Relaxed structures from a DFT study of interstitial Ta in PbTiO3 (P4mm)

They can include metastable forms and reference structures, such as a clean host or a free molecule. Learned potentials proposed many of the starting structures, and made any amorphous part.

A periodic cell (O36Pb12TaTi12, atomic moments summing to 2.5 μB), relaxed in r2SCAN with forces of up to 0.15 eV/Å left:
61
Lattice="7.6846 -3.8423 4.4826 3.8423 7.6846 -4.4826 -3.8423 7.6846 4.4826" pbc="T T T"
O 3.791 5.722 -2.903
Ti 5.749 5.725 -2.51
Pb 3.827 3.917 -0.792
O 1.94 5.716 -0.671
O 5.672 5.716 -0.72
O 1.891 9.546 -0.615
O 1.94 1.951 -0.482
Pb 7.595 3.845 0.052
Pb 3.802 7.625 0.073
Pb 7.638 7.642 0.109
Pb -0.05 7.659 0.105
Pb 3.816 11.462 0.081
O 1.861 -0.066 1.555
O -0.087 1.87 1.59
O 7.662 1.886 1.638
O 9.554 3.823 1.592
O 7.653 5.757 1.643
O 1.891 11.463 1.625
O 5.743 -0.047 1.673
O 3.824 1.855 1.745
O 1.857 3.83 1.738
O 5.809 3.828 1.733
O -0.042 5.733 1.683
O 3.82 5.847 1.743
O 1.866 7.67 1.663
O 5.752 7.685 1.674
O -0.035 9.572 1.698
O 3.822 9.558 1.677
Ta 1.823 1.829 1.99
Ti 9.542 1.921 2.027
Ti 3.859 3.875 1.997
Ti 9.537 5.728 2.091
Ti 1.913 9.541 2.094
Ti 5.783 1.849 2.169
Ti 1.865 5.78 2.208
Ti 5.759 5.78 2.238
Ti 5.705 9.545 2.172
O 1.796 1.799 3.82
O 5.683 -1.924 3.901
O -1.901 5.687 3.934
O 1.866 9.596 3.868
O 5.716 9.561 3.947
O 5.817 1.823 3.959
O 1.821 5.809 3.995
O 5.811 5.793 4.019
Pb 7.56 0.074 4.49
Pb 0.084 7.601 4.469
Pb 7.645 7.591 4.499
Pb 7.527 11.427 4.458
Pb 3.825 7.622 4.593
Pb 3.824 3.805 4.833
O -0.031 5.721 6.125
O 5.729 -0.031 6.156
O 3.81 1.895 6.216
O 1.886 3.79 6.19
O 5.733 3.815 6.236
O 3.82 5.711 6.233
O 5.722 7.639 6.177
Ti 5.761 1.855 6.645
Ti 1.852 5.752 6.612
Ti 5.731 5.737 6.679

A periodic cell (O36Pb12TaTi12, net moment 3 μB), relaxed in HSE06:
61
Lattice="7.6846 -3.8423 4.4826 3.8423 7.6846 -4.4826 -3.8423 7.6846 4.4826" pbc="T T T"
O 3.8 5.752 -2.65
Ta 3.882 7.705 -2.582
Ti 5.839 5.694 -2.157
Ti 1.861 9.663 -2.148
O 1.873 1.905 -0.758
O 1.818 5.614 -0.588
O 5.844 5.658 -0.39
O 1.856 9.68 -0.386
Pb 0.014 3.808 0.125
Pb 7.647 3.872 0.111
Pb 0.033 7.68 0.117
Pb 7.71 7.651 0.138
Pb 0.057 11.54 0.069
Pb 3.819 11.541 0.134
Pb 3.841 3.833 0.199
Pb 3.835 7.659 0.415
O 5.784 0.02 1.576
O 7.677 1.886 1.639
O 1.974 0.004 1.71
O 3.892 1.921 1.703
O 0.008 1.959 1.729
O 5.795 3.812 1.732
O 1.911 3.881 1.74
O 7.679 5.736 1.697
O 0.008 5.756 1.672
O -0.011 9.62 1.664
O 1.914 11.515 1.693
O 9.609 3.781 1.845
O 3.844 5.731 1.816
O 1.88 7.678 1.774
O 5.798 7.675 1.751
O 3.842 9.618 1.759
Ti 5.778 9.616 2.026
Ti 5.761 1.9 2.143
Ti 1.889 9.649 2.134
Ti 9.475 1.778 2.18
Ti 1.886 5.743 2.2
Ti 5.815 5.732 2.159
Ti 2.004 1.995 2.364
O 5.832 -1.961 3.726
O -1.986 5.821 3.77
O 5.888 9.71 3.761
O 5.816 1.844 3.867
O 1.857 5.783 3.927
O 5.864 5.77 3.89
O 1.886 9.678 3.868
O 1.928 1.911 4.125
Pb 3.863 3.848 4.503
Pb 3.812 7.682 4.491
Pb -0.016 7.723 4.571
O 3.877 1.915 6.038
O 5.793 3.84 6.027
O 1.915 3.867 6.035
O 3.852 5.8 5.974
O 0.025 5.782 6.132
O 5.753 7.68 6.073
O 5.76 0.016 6.16
Ti 5.796 1.888 6.524
Ti 1.895 5.803 6.476
Ti 5.79 5.776 6.481
Pb 3.831 3.869 8.056

A periodic cell (O36Pb12TaTi12, charge -1), relaxed in HSE06 with forces of up to 0.23 eV/Å left:
61
Lattice="7.6846 -3.8423 4.4826 3.8423 7.6846 -4.4826 -3.8423 7.6846 4.4826" pbc="T T T"
O 3.778 5.656 -2.503
Ta 3.833 7.675 -2.507
Ti 5.749 5.81 -2.105
Ti 1.937 9.555 -2.088
O 1.845 1.916 -0.706
O 1.758 5.624 -0.533
O 5.893 5.665 -0.355
O 1.77 9.722 -0.341
Pb 7.692 3.864 0.114
Pb 0.027 7.685 0.131
Pb 0.033 11.519 0.114
Pb 0.024 3.836 0.165
Pb 3.877 3.858 0.185
Pb 7.749 7.617 0.158
Pb 3.766 11.575 0.156
Pb 3.833 7.673 0.37
O 5.739 0.007 1.585
O 7.643 1.843 1.62
O 3.89 1.963 1.697
O 1.967 3.863 1.748
O 0.01 5.729 1.703
O 7.71 5.755 1.742
O 5.799 7.702 1.731
O -0.032 9.635 1.709
O 3.848 9.623 1.723
O 1.905 11.562 1.739
O 2.044 0.064 1.752
O 5.797 3.826 1.752
O 9.454 3.774 1.795
O 3.85 5.762 1.777
O 1.875 7.685 1.761
O 0.068 2.005 1.982
Ti 5.791 9.63 2.038
Ti 5.791 1.898 2.136
Ti 5.845 5.745 2.144
Ti 1.884 9.678 2.13
Ti 9.516 1.843 2.213
Ti 1.903 5.759 2.188
Ti 2.008 1.974 2.28
O 5.812 -1.97 3.728
O -1.99 5.821 3.793
O 5.859 9.707 3.773
O 5.863 1.813 3.869
O 1.859 5.786 3.913
O 5.866 5.783 3.881
O 1.879 9.675 3.859
O 2.02 1.931 4.007
Pb 3.873 3.856 4.532
Pb 3.825 7.698 4.515
Pb -0.045 7.713 4.586
O 3.887 1.891 6.025
O 5.81 3.831 6.037
O 1.883 3.862 5.994
O 3.824 5.799 5.974
O -0.012 5.79 6.144
O 5.695 7.658 6.1
O 5.777 -0.024 6.21
Ti 5.781 1.866 6.548
Ti 1.871 5.792 6.475
Ti 5.752 5.788 6.523
Pb 3.815 3.867 8.145

A periodic cell (O36Pb12TaTi12, charge +5), relaxed in DD-RSH-CAM with forces of up to 0.19 eV/Å left:
61
Lattice="7.6846 -3.8423 4.4826 3.8423 7.6846 -4.4826 -3.8423 7.6846 4.4826" pbc="T T T"
O 3.815 5.678 -2.845
Ti 5.759 5.717 -2.443
Pb 3.808 4.047 -0.674
O 1.984 5.737 -0.724
O 5.668 5.809 -0.729
O 1.898 9.535 -0.721
O 1.8 2.024 -0.468
Pb 7.718 3.935 -0.041
Pb 7.608 7.778 0.037
Pb 3.707 7.736 0.072
Pb 0.023 11.391 0.139
Pb -0.097 7.698 0.162
Pb 3.805 11.421 0.164
O 3.754 2.048 1.415
O 5.607 3.921 1.37
O 1.88 -0.065 1.529
O -0.08 2.025 1.545
O 9.62 3.836 1.583
O 7.661 5.72 1.574
O 5.704 -0.039 1.7
Ti 5.875 1.778 1.667
O 7.679 1.909 1.66
O -0.029 5.68 1.735
O 5.715 7.68 1.683
O 1.937 7.63 1.76
O 3.8 9.553 1.763
O 1.861 11.423 1.817
Ta 1.784 1.816 1.888
O 2.123 3.827 1.918
O -0.019 9.508 1.871
Ti 9.573 1.945 2.036
O 3.853 5.554 1.974
Ti 9.526 5.752 2.048
Ti 5.847 5.858 2.063
Ti -1.928 5.656 2.249
Ti 1.845 5.769 2.23
Ti 5.685 9.528 2.248
Ti 1.929 9.511 2.289
Ti -1.94 9.583 2.293
Ti 4.076 3.642 2.35
O 5.306 2.395 3.298
O 1.853 1.746 3.695
O 5.874 5.676 3.779
O 5.692 -1.878 3.881
O 1.786 5.803 3.943
O -1.894 5.602 3.963
O 1.954 9.504 4.037
O 5.729 9.504 3.961
Pb 0.012 7.468 4.427
Pb 7.503 0.023 4.468
Pb 3.998 7.45 4.535
Pb 7.541 11.353 4.465
Pb 3.765 3.819 5.078
O 5.682 0.02 6.098
O -0.031 5.71 6.158
O 5.763 7.593 6.223
O 3.788 1.908 6.259
O 1.875 3.793 6.314
O 5.702 3.787 6.298
O 3.813 5.726 6.266
Ti 1.833 5.761 6.656

A periodic cell (O36Pb12TaTi12, charge +4, net moment 1 μB), relaxed in DD-RSH-CAM with forces of up to 0.22 eV/Å left:
61
Lattice="7.6846 -3.8423 4.4826 3.8423 7.6846 -4.4826 -3.8423 7.6846 4.4826" pbc="T T T"
O 3.808 5.675 -2.864
Ti 5.754 5.714 -2.475
O 5.667 5.792 -0.755
O 1.973 5.735 -0.728
O 1.896 9.546 -0.726
Pb 3.823 4.088 -0.576
O 1.829 2.013 -0.467
Pb 7.678 3.918 -0.017
Pb 3.728 7.727 0.087
Pb 7.624 7.785 0.055
Pb -0.001 11.389 0.136
Pb -0.109 7.685 0.16
Pb 3.82 11.426 0.16
O 5.678 3.917 1.404
O 1.855 -0.073 1.518
O -0.089 1.991 1.529
O 3.754 1.964 1.47
O 7.684 1.889 1.633
O 9.604 3.831 1.586
O 7.663 5.748 1.573
O 5.719 -0.049 1.662
Ti 5.845 1.818 1.749
O -0.034 5.704 1.723
O 1.92 7.639 1.729
O 5.719 7.686 1.673
O 3.806 9.552 1.75
O 2.059 3.823 1.837
O 3.846 5.602 1.824
O -0.029 9.52 1.838
O 1.868 11.43 1.771
Ta 1.796 1.823 1.886
Ti 9.563 1.934 2.029
Ti 5.821 5.838 2.046
Ti 9.523 5.751 2.045
Ti 1.879 5.757 2.191
Ti -1.918 5.667 2.259
Ti 1.917 9.518 2.255
Ti 5.686 9.524 2.253
Ti -1.937 9.591 2.296
Ti 4.073 3.628 2.416
O 5.423 2.28 3.407
O 1.855 1.767 3.695
O 5.808 5.64 3.76
O 5.677 -1.844 3.892
O 1.826 5.793 3.902
O -1.886 5.595 3.971
O 1.939 9.514 3.988
O 5.72 9.49 3.966
Pb 0.046 7.502 4.441
Pb 7.524 0.044 4.5
Pb 7.537 11.371 4.478
Pb 3.947 7.484 4.564
Pb 3.762 3.827 5.11
O 5.699 0.027 6.107
O -0.026 5.717 6.147
O 5.755 7.593 6.219
O 3.792 1.905 6.288
O 1.872 3.796 6.331
O 5.705 3.795 6.319
O 3.81 5.727 6.295
Ti 1.831 5.777 6.671

A periodic cell (O36Pb12TaTi12, charge +3, net moment 2 μB), relaxed in DD-RSH-CAM with forces of up to 0.12 eV/Å left:
61
Lattice="7.6846 -3.8423 4.4826 3.8423 7.6846 -4.4826 -3.8423 7.6846 4.4826" pbc="T T T"
O 3.813 5.668 -2.871
Ti 5.77 5.735 -2.448
O 1.917 5.722 -0.738
O 5.693 5.765 -0.721
O 1.927 9.587 -0.735
Pb 3.836 4.078 -0.453
O 1.913 1.984 -0.443
Pb 7.694 3.824 -0.013
Pb 3.732 7.749 0.026
Pb 11.434 3.732 0.066
Pb 7.657 7.772 0.096
Pb 0.003 11.427 0.154
Pb 3.826 11.441 0.168
O 5.738 3.816 1.353
O -0.053 1.956 1.546
O 3.796 5.677 1.522
O 1.859 -0.057 1.572
O 3.82 1.929 1.637
O 7.688 1.872 1.588
O 9.601 3.821 1.597
O 7.666 5.754 1.594
O 1.89 7.67 1.619
O 5.738 -0.057 1.66
O -0.052 5.744 1.667
O 5.72 7.674 1.682
O 3.805 9.552 1.723
O 1.873 11.451 1.712
O 1.997 3.853 1.803
O -0.062 9.534 1.777
Ti 5.821 1.856 1.889
Ti 5.79 5.791 1.902
Ta 1.866 1.876 1.963
Ti 9.554 1.907 2.021
Ti 9.548 5.752 2.035
Ti 1.857 5.803 2.084
Ti 1.895 9.52 2.181
Ti -1.923 5.687 2.261
Ti 5.671 9.502 2.266
Ti -1.932 9.592 2.318
Ti 4.071 3.841 2.47
O 5.654 2.149 3.592
O 5.529 5.405 3.57
O 1.812 1.795 3.767
O 1.874 5.852 3.798
O 5.67 -1.811 3.947
O 1.918 9.457 3.893
O -1.88 5.607 3.971
O 5.69 9.461 3.976
Pb 7.538 0.067 4.513
Pb 0.099 7.553 4.488
Pb 7.519 3.842 4.578
Pb 3.877 7.505 4.582
Pb 3.73 3.797 5.141
O 5.72 0.032 6.112
O -0.017 5.73 6.17
O 5.739 7.58 6.208
O 3.792 1.876 6.344
O 5.695 3.8 6.327
O 3.801 5.716 6.349
O 1.844 3.8 6.409
Ti 1.844 5.78 6.727

A periodic cell (O36Pb12TaTi12, charge +2, net moment 1 μB), relaxed in DD-RSH-CAM with forces of up to 0.14 eV/Å left:
61
Lattice="7.6846 -3.8423 4.4826 3.8423 7.6846 -4.4826 -3.8423 7.6846 4.4826" pbc="T T T"
O 3.8 5.684 -2.888
Ti 5.767 5.726 -2.493
Pb 3.779 4.011 -0.813
O 5.654 5.708 -0.771
O 1.967 5.721 -0.728
O 1.928 9.553 -0.701
O 1.947 1.938 -0.501
Pb 7.586 3.825 0.096
Pb 3.78 7.694 0.091
Pb 7.677 7.706 0.113
Pb -0.03 11.429 0.063
Pb 3.813 11.454 0.123
O 1.846 -0.075 1.552
O 5.748 -0.122 1.648
O -0.09 1.869 1.555
O 7.711 1.871 1.608
O 9.57 3.821 1.594
O 7.661 5.783 1.638
O 3.784 1.861 1.726
O 1.878 3.851 1.739
O 5.775 3.899 1.746
O -0.039 5.754 1.677
O 1.881 7.668 1.663
O 5.736 7.695 1.677
O -0.038 9.564 1.747
O 3.816 9.561 1.694
O 1.869 11.459 1.665
O 3.824 5.763 1.773
Ta 1.805 1.837 1.947
Ti 9.528 1.94 2.018
Ti 3.842 3.82 2.052
Ti 9.551 5.735 2.067
Ti 1.836 5.806 2.138
Ti 1.908 9.54 2.141
Ti 5.78 1.854 2.16
Ti 5.807 5.829 2.157
Ti 5.69 9.543 2.21
O 1.767 1.807 3.749
O 1.824 5.789 3.85
O 5.664 -1.882 3.891
O -1.894 5.66 3.891
O 5.819 5.78 3.87
O 5.718 9.535 3.927
O 1.893 9.568 3.853
O 5.831 1.806 3.956
Pb 7.504 0.123 4.468
Pb 0.11 7.587 4.519
Pb 7.548 11.414 4.488
Pb 7.572 3.838 4.603
Pb 3.832 7.597 4.649
Pb 3.813 3.797 4.957
O 5.742 -0.017 6.147
O -0.032 5.707 6.139
O 3.807 1.895 6.247
O 1.887 3.784 6.241
O 5.737 3.814 6.25
O 5.762 7.602 6.221
O 3.828 5.686 6.278
Ti 5.762 1.844 6.66
Ti 1.85 5.749 6.663
Ti 5.742 5.729 6.733

A periodic cell (O36Pb12TaTi12, charge +1), relaxed in DD-RSH-CAM with forces of up to 0.14 eV/Å left:
61
Lattice="7.6846 -3.8423 4.4826 3.8423 7.6846 -4.4826 -3.8423 7.6846 4.4826" pbc="T T T"
O 3.788 5.754 -2.969
Ti 5.739 5.729 -2.498
Pb 3.82 3.88 -0.776
O 5.672 5.71 -0.774
O 1.946 5.705 -0.742
O 1.937 9.511 -0.684
O 1.975 1.981 -0.541
Pb 7.628 3.833 0.1
Pb -0.058 7.689 0.12
Pb 3.797 7.658 0.121
Pb -0.047 11.448 0.063
Pb 3.819 11.481 0.112
Pb 7.647 7.663 0.159
O 1.862 -0.07 1.55
O -0.083 1.846 1.582
O 7.653 1.878 1.626
O 9.542 3.811 1.579
O -0.026 9.547 1.613
O 1.925 11.473 1.563
O 5.759 -0.06 1.671
O -0.051 5.766 1.67
O 7.658 5.763 1.665
O 1.875 7.668 1.654
O 5.74 7.676 1.7
O 3.819 9.55 1.663
O 3.851 1.827 1.842
Ti 3.816 3.815 1.941
O 5.778 3.828 1.864
O 1.827 3.857 1.852
O 3.822 5.776 1.89
Ta 1.844 1.847 2.011
Ti 9.542 1.916 2.018
Ti 9.556 5.72 2.083
Ti 1.912 9.55 2.08
Ti 5.779 1.854 2.167
Ti 1.853 5.781 2.186
Ti 5.772 5.778 2.221
Ti 5.697 9.549 2.178
O 1.781 1.767 3.802
O 1.852 9.629 3.796
O 5.656 -1.894 3.872
O 5.82 1.795 3.9
O -1.865 5.705 3.886
O 1.798 5.812 3.914
O 5.791 5.768 3.936
O 5.673 9.572 3.894
Pb 7.525 0.082 4.53
Pb 0.082 7.556 4.514
Pb 7.566 11.427 4.495
Pb 3.837 7.61 4.61
Pb 3.823 3.822 4.896
O -0.027 5.74 6.124
O 5.692 7.638 6.082
O 5.747 -0.018 6.16
O 3.812 1.893 6.243
O 1.87 3.803 6.229
O 5.736 3.836 6.262
O 3.825 5.722 6.273
Ti 1.854 5.761 6.641
Ti 5.766 1.867 6.656
Ti 5.748 5.753 6.677

A periodic cell (O36Pb12TaTi12, net moment 3 μB), relaxed in DD-RSH-CAM with forces of up to 0.21 eV/Å left:
61
Lattice="7.6846 -3.8423 4.4826 3.8423 7.6846 -4.4826 -3.8423 7.6846 4.4826" pbc="T T T"
O 3.796 5.764 -2.616
Ta 3.878 7.7 -2.624
Ti 5.861 5.664 -2.132
Ti 1.826 9.683 -2.116
O 1.864 1.897 -0.783
O 1.786 5.584 -0.591
O 5.832 5.633 -0.356
O 1.839 9.669 -0.346
Pb 7.635 3.88 0.13
Pb 0.028 7.685 0.119
Pb 7.706 7.657 0.147
Pb 0.065 11.533 0.088
Pb 3.821 11.531 0.141
Pb 0.021 3.804 0.167
Pb 3.852 3.83 0.21
Pb 3.833 7.658 0.409
O 5.792 0.025 1.567
O 7.686 1.888 1.643
O 3.915 1.925 1.704
O 5.797 3.806 1.733
O 1.92 3.901 1.747
O 7.659 5.744 1.682
O 0.007 5.762 1.679
O 5.786 7.672 1.737
O -0.018 9.618 1.659
O 3.84 9.605 1.742
O 1.922 11.497 1.675
O 1.956 0.001 1.793
O 0.005 1.939 1.825
O 3.838 5.744 1.807
O 1.886 7.671 1.76
O 9.624 3.775 1.879
Ti 5.776 9.614 1.983
Ti 5.773 1.897 2.143
Ti 5.807 5.732 2.141
Ti 1.888 9.64 2.109
Ti 9.468 1.768 2.189
Ti 1.883 5.75 2.202
Ti 2.035 2.02 2.401
O 5.845 -1.961 3.688
O -1.995 5.837 3.747
O 5.897 9.721 3.706
O 1.888 9.668 3.835
O 5.834 1.837 3.855
O 1.867 5.808 3.92
O 5.861 5.773 3.865
O 1.927 1.903 4.164
Pb 3.871 3.852 4.51
Pb 3.812 7.683 4.49
Pb -0.02 7.731 4.601
O 3.881 1.918 6.026
O 5.793 3.847 6.011
O 1.916 3.873 6.017
O 3.86 5.805 5.954
O 0.041 5.78 6.112
O 5.759 7.685 6.078
O 5.751 0.034 6.156
Ti 5.795 1.897 6.516
Ti 1.903 5.806 6.452
Ti 5.787 5.776 6.472
Pb 3.813 3.865 8.012

A periodic cell (O36Pb12TaTi12, charge -1), relaxed in DD-RSH-CAM with forces of up to 0.14 eV/Å left:
61
Lattice="7.6846 -3.8423 4.4826 3.8423 7.6846 -4.4826 -3.8423 7.6846 4.4826" pbc="T T T"
O 3.751 5.642 -2.578
Ta 3.837 7.674 -2.478
Ti 5.718 5.815 -2.074
Ti 1.971 9.55 -2.064
O 1.851 1.902 -0.734
O 1.776 5.603 -0.568
O 5.884 5.636 -0.327
O 1.79 9.728 -0.323
Pb 7.682 3.878 0.14
Pb 0.025 7.689 0.139
Pb 0.045 11.517 0.112
Pb 0.024 3.827 0.175
Pb 3.892 3.864 0.192
Pb 7.77 7.605 0.192
Pb 3.745 11.595 0.183
Pb 3.834 7.674 0.402
O 5.729 0.013 1.589
O 7.639 1.836 1.624
O 3.886 1.971 1.711
O 5.8 3.816 1.749
O 0.018 5.733 1.689
O 7.721 5.735 1.746
O 5.798 7.699 1.72
O -0.035 9.633 1.69
O 3.846 9.62 1.724
O 1.892 11.556 1.741
O 2.03 0.094 1.822
O 1.971 3.875 1.757
O 3.845 5.76 1.782
O 1.885 7.678 1.756
O 0.099 2.018 1.912
O 9.479 3.741 1.86
Ti 5.788 9.635 2.026
Ti 5.79 1.893 2.145
Ti 5.853 5.742 2.132
Ti 1.879 9.682 2.118
Ti 9.498 1.803 2.197
Ti 1.897 5.769 2.194
Ti 2.023 2.012 2.286
O 5.812 -1.98 3.705
O 5.864 9.72 3.742
O -1.981 5.838 3.764
O 1.868 9.673 3.837
O 5.858 1.819 3.862
O 1.85 5.807 3.909
O 5.855 5.773 3.854
O 2.002 1.945 3.998
Pb 3.87 3.86 4.537
Pb 3.817 7.684 4.529
Pb -0.052 7.708 4.619
O 3.887 1.896 6.023
O 5.806 3.835 6.017
O 1.881 3.868 5.996
O 3.822 5.796 5.966
O 5.693 7.646 6.083
O 5.792 -0.008 6.204
O -0.019 5.803 6.15
Ti 5.786 1.875 6.533
Ti 1.865 5.791 6.468
Ti 5.755 5.777 6.511
Pb 3.816 3.868 8.166

A periodic cell (O36Pb12TaTi12, charge -1), relaxed in DD-RSH-CAM:
61
Lattice="7.6846 -3.8423 4.4826 3.8423 7.6846 -4.4826 -3.8423 7.6846 4.4826" pbc="T T T"
O 3.824 5.696 -2.568
Ta 3.791 7.644 -2.581
Ti 5.855 5.717 -2.089
Ti 1.858 9.659 -2.074
O 1.847 1.906 -0.744
O 1.807 5.606 -0.358
O 5.809 5.654 -0.31
O 1.82 9.673 -0.303
Pb 0.039 7.7 0.122
Pb 3.785 11.559 0.145
Pb 0.032 3.839 0.173
Pb 7.72 3.841 0.207
Pb 3.895 3.878 0.174
Pb 7.738 7.632 0.164
Pb 0.02 11.556 0.167
Pb 3.822 7.661 0.391
O 5.722 0.015 1.579
O 7.612 1.849 1.628
O 3.868 1.946 1.736
O 0.001 5.736 1.704
O 7.666 5.788 1.714
O 5.777 7.703 1.717
O -0.021 9.615 1.69
O 3.856 9.614 1.718
O 1.937 11.518 1.717
O 1.928 3.828 1.797
O 5.78 3.813 1.755
O 3.833 5.743 1.775
O 1.89 7.677 1.758
O 1.993 0.086 1.858
O 0.087 1.907 1.936
O 9.454 3.814 1.886
Ti 5.782 9.631 2.015
Ti 5.796 1.891 2.149
Ti 5.818 5.748 2.122
Ti 1.889 9.659 2.112
Ti 1.886 5.764 2.159
Ti 9.486 1.808 2.348
Ti 2.058 2.006 2.308
O 5.816 -1.965 3.684
O 5.872 9.719 3.732
O -1.989 5.842 3.752
O 5.847 5.78 3.846
O 1.866 9.663 3.834
O 5.864 1.812 3.865
O 1.856 5.807 3.877
O 2.012 1.954 4.016
Pb 3.888 3.885 4.518
Pb 3.844 7.719 4.541
Pb -0.052 7.702 4.607
O 3.876 1.898 6.01
O 5.802 3.84 6.006
O 1.89 3.866 5.984
O 3.828 5.807 5.955
O 0.019 5.782 6.091
O 5.737 7.634 6.078
O 5.774 0.02 6.168
Ti 5.782 1.896 6.521
Ti 1.893 5.799 6.451
Ti 5.77 5.792 6.502
Pb 3.822 3.875 8.097

A periodic cell (O36Pb12TaTi12, charge +3, net moment 2 μB), relaxed in HSE06 with forces of up to 0.20 eV/Å left:
61
Lattice="7.6846 -3.8423 4.4826 3.8423 7.6846 -4.4826 -3.8423 7.6846 4.4826" pbc="T T T"
O 3.816 5.675 -2.863
Ti 5.77 5.734 -2.435
O 1.903 5.719 -0.712
O 5.707 5.784 -0.695
O 1.927 9.597 -0.714
Pb 3.831 4.046 -0.474
O 1.914 1.994 -0.432
Pb 7.711 3.822 -0.036
Pb 3.729 7.74 0.014
Pb 7.655 7.775 0.082
Pb 0.005 11.436 0.141
Pb 3.826 11.441 0.159
O 5.738 3.814 1.335
O 3.791 5.673 1.524
O 1.859 -0.053 1.578
O 3.815 1.938 1.646
O 7.691 1.88 1.594
O -0.05 1.965 1.552
O 9.612 3.825 1.604
O 7.67 5.746 1.597
O 1.891 7.669 1.617
O 5.734 -0.055 1.663
O -0.049 5.738 1.66
O 5.713 7.671 1.68
O 3.803 9.551 1.72
O 1.875 11.453 1.723
O 2.009 3.849 1.829
O -0.061 9.53 1.766
Ti 5.822 1.858 1.892
Ti 5.791 5.787 1.894
Ta 1.859 1.871 1.98
Ti 9.555 1.91 2.033
Ti 9.548 5.755 2.044
Ti 1.856 5.805 2.091
Ti 1.895 9.518 2.18
Ti -1.924 5.685 2.254
Ti 5.671 9.501 2.264
Ti -1.93 9.593 2.315
Ti 4.09 3.849 2.439
O 5.641 2.166 3.61
O 5.501 5.379 3.574
O 1.813 1.8 3.799
O 1.882 5.845 3.82
O 1.915 9.448 3.905
O 5.676 -1.816 3.954
O -1.879 5.609 3.974
O 5.697 9.462 3.985
Pb 7.542 0.067 4.49
Pb 0.088 7.553 4.473
Pb 7.593 11.416 4.528
Pb 7.519 3.837 4.562
Pb 3.876 7.507 4.573
Pb 3.723 3.792 5.1
O 5.72 0.03 6.105
O -0.02 5.734 6.17
O 5.738 7.582 6.205
O 3.791 1.872 6.337
O 5.697 3.801 6.318
O 3.803 5.719 6.344
O 1.836 3.8 6.411
Ti 1.845 5.781 6.724

A periodic cell (O36Pb12TaTi12, charge -1), relaxed in HSE06 with forces of up to 0.10 eV/Å left:
61
Lattice="7.6846 -3.8423 4.4826 3.8423 7.6846 -4.4826 -3.8423 7.6846 4.4826" pbc="T T T"
O 3.845 5.7 -2.701
Ta 3.836 7.674 -2.528
Ti 5.818 5.711 -2.155
Ti 1.875 9.655 -2.146
O 1.859 1.912 -0.728
O 1.848 5.66 -0.421
O 5.826 5.684 -0.389
O 1.852 9.664 -0.383
Pb 0.04 3.838 0.144
Pb 7.668 3.84 0.148
Pb 7.71 7.648 0.145
Pb 0.035 7.681 0.136
Pb 0.026 11.549 0.111
Pb 3.811 11.54 0.138
Pb 3.834 3.838 0.221
Pb 3.825 7.655 0.433
O 5.763 0.011 1.59
O 7.644 1.895 1.638
O 1.965 -0.003 1.745
O 3.883 1.918 1.71
O -0.005 5.754 1.702
O 7.677 5.756 1.711
O -0.01 9.613 1.69
O 1.923 11.513 1.708
O 0.004 1.961 1.774
O 5.776 3.827 1.75
O 9.548 3.839 1.79
O 1.914 3.865 1.765
O 3.846 5.737 1.83
O 1.876 7.683 1.795
O 5.8 7.686 1.768
O 3.843 9.625 1.772
Ti 5.778 9.622 2.031
Ti 5.78 1.904 2.148
Ti 1.887 5.74 2.192
Ti 5.821 5.734 2.17
Ti 1.885 9.654 2.15
Ti 9.541 1.848 2.295
Ti 1.974 1.958 2.348
O 5.823 -1.96 3.728
O -1.998 5.832 3.783
O 5.88 9.723 3.766
O 5.829 1.842 3.878
O 1.849 5.773 3.922
O 5.864 5.763 3.901
O 1.876 9.673 3.883
O 1.941 1.911 4.108
Pb 3.862 3.853 4.506
Pb -0.019 7.729 4.591
Pb 3.848 7.725 4.56
O 3.872 1.92 6.039
O 5.787 3.842 6.038
O 1.907 3.866 6.027
O 3.838 5.787 5.987
O 0.015 5.775 6.129
O 5.746 7.658 6.092
O 5.751 0.02 6.17
Ti 5.784 1.896 6.538
Ti 1.891 5.802 6.478
Ti 5.777 5.803 6.501
Pb 3.829 3.881 8.111

A periodic cell (O36Pb12TaTi12, charge +3, net moment 2 μB), relaxed in DD-RSH-CAM with forces of up to 0.18 eV/Å left:
61
Lattice="7.6846 -3.8423 4.4826 3.8423 7.6846 -4.4826 -3.8423 7.6846 4.4826" pbc="T T T"
O 3.807 5.672 -2.875
Ti 5.756 5.723 -2.462
O 1.958 5.711 -0.726
O 5.674 5.763 -0.741
O 1.911 9.57 -0.724
O 1.892 2.002 -0.468
Pb 3.842 4.031 -0.512
Pb 7.68 3.857 0.002
Pb 3.751 7.712 0.072
Pb 7.65 7.759 0.087
Pb -0.014 11.41 0.132
Pb 3.825 11.442 0.164
O 5.743 3.86 1.417
O 1.846 -0.063 1.547
O 3.802 1.899 1.541
O -0.061 1.956 1.539
O 7.685 1.874 1.617
O 9.599 3.82 1.6
O 7.67 5.755 1.594
O 5.737 -0.055 1.656
O -0.053 5.734 1.68
O 3.814 5.678 1.679
O 1.896 7.659 1.668
O 5.727 7.673 1.669
O 3.806 9.547 1.725
O 1.874 11.448 1.725
O 1.974 3.845 1.773
O -0.046 9.54 1.783
Ta 1.851 1.853 1.932
Ti 5.812 1.854 1.861
Ti 9.558 1.913 2.034
Ti 9.542 5.746 2.048
Ti 5.804 5.797 2.005
Ti 1.858 5.788 2.123
Ti 1.907 9.525 2.195
Ti 5.682 9.514 2.248
Ti -1.923 5.681 2.253
Ti -1.938 9.593 2.293
Ti 4.002 3.757 2.395
O 5.541 2.185 3.542
O 1.844 1.792 3.737
O 5.713 5.57 3.707
O 1.839 5.811 3.838
O 5.672 -1.833 3.919
O 1.921 9.51 3.914
O -1.886 5.614 3.961
O 5.7 9.475 3.959
Pb 7.547 0.05 4.521
Pb 0.077 7.538 4.476
Pb 7.565 11.392 4.527
Pb 7.544 3.848 4.601
Pb 3.891 7.525 4.591
Pb 3.759 3.812 5.118
O 5.718 0.025 6.117
O -0.025 5.734 6.158
O 5.747 7.591 6.202
O 3.795 1.885 6.316
O 5.707 3.804 6.317
O 3.808 5.729 6.33
O 1.847 3.797 6.369
Ti 1.84 5.778 6.698
